[HSE03] hexagonal AlB₃N₂P₂ in No. 187: theoretical direct band gap = 0.958 eV
[DFT-PBEsol] monoclinic GaSc₅N₆ in No. 8: theoretical direct band gap = 1.498 eV
[DFT (LDA)] half-Heusler TiNiSn: theoretical direct band gap = 1.246 eV
[HSE06@PBE] rhombohedral ordered In₂Si₀.₅Ge₁.₅O₇ in No. 166: theoretical direct band gap = 2.762 eV
[DFT-PBE] argutite (GeO₂): theoretical direct band gap = 1.627 eV [lab value: optical gap 5.35 eV (rutile, direct-allowed transition)]
[HSE06@PBE] Na2H2OS in Pm: theoretical direct band gap = 4.500 eV
[DFT-PBEsol] orthorhombic ordered Sn₀.₅Si₀.₂₅Ge₀.₂₅O₂ in No. 47, -0.5% uniaxial deformation along [100]: theoretical direct band gap = 1.073 eV
[HSE06@PBE] monoclinic ordered GeS₀.₂₅Se₀.₅Te₀.₂₅ in No. 6, [100]–[010] shear strain: +1.12%: theoretical direct band gap = 1.096 eV
[DFT-HSE06] rhombohedral CaCdC₂O₆ in No. 148: theoretical direct band gap = 6.466 eV
[B3LYP] tetragonal ordered In₀.₂₅Ga₀.₅Sc₀.₂₅N in No. 111: theoretical direct band gap = 3.466 eV
[DFT-PBE] tetragonal Ba₂SnTiO₆ in No. 123, +4.5% (001) biaxial strain, out-of-plane dimension fixed: theoretical direct band gap = 1.775 eV
[HSE06@PBE] alpha-LiAlO₂ in No. 166, +2.4% axial strain along [11̄00] at fixed cross-section: theoretical direct band gap = 7.678 eV
[HSE06@PBE] monoclinic SnGe₂Se₃ in No. 8: theoretical direct band gap = 0.476 eV
[DFT-r2SCAN] orthorhombic CsKPdBr₄ in No. 47, [100]–[010] shear strain: +6.75%: theoretical direct band gap = 1.493 eV
[BLYP] cubic Sr₃AsSb in No. 221, at 0.5 GPa: theoretical direct band gap = 0.163 eV
[PBE0@PBE] tetragonal ordered ZnS₀.₅Te₀.₅ in No. 115, (110) in-plane biaxial strain of -1.5%: theoretical direct band gap = 2.464 eV
[B3LYP] monoclinic Lu₂Si₂O₇ in No. 12, cell parameters taken from Sc₂Si₂O₇: theoretical direct band gap = 7.158 eV [lab value: unstrained Lu2Si2O7 (C2/m): optical gap 7.15 eV (10 K, exciton peak in synchrotron VUV luminescence excitation)]
[GW (G₀W₀@PBE)] CuCl in Fm-3m: theoretical direct band gap = 2.875 eV [lab value: CuCl (F-43m): band gap 3.4 eV (direct)]
[DFT-PBEsol] rhombohedral ordered Rb₀.₅Li₀.₅TaO₃ in No. 155, at 20 GPa: theoretical direct band gap = 2.595 eV
[DFT-PBEsol] rhombohedral ScGa₂AlO₆ in No. 146: theoretical direct band gap = 4.205 eV
[r2SCAN+rVV10] MoW3S8 in Imm2, -2% biaxial strain in the (010) plane: theoretical direct band gap = 1.628 eV [lab value: Mo0.25W0.75S2 (alloy, P63/mmc): band gap 2.27 eV (1 layer, 300 K, scanning tunnelling spectroscopy)]
[DFT-PBE] Pb2HgSe3 in P-3m1 (remark: doubtful: the gap is so narrow that the bands may be crossed or inverted): theoretical direct band gap = 0.521 eV
[HSE06@PBE] monoclinic ordered Ge₀.₅Si₂.₅N₄ in No. 6, (001) in-plane biaxial strain of +1.5%: theoretical direct band gap = 5.456 eV
[HSE06@PBE] monoclinic LaTaO₄: theoretical direct band gap = 5.474 eV